According to GW (G0W0@r2SCAN), Ca3GeO in No. 62 has a theoretical band gap of 0.97 eV. In the lab, Ca3GeO (Imma) shows a band gap of 0.8 eV (powder, diffuse reflectance).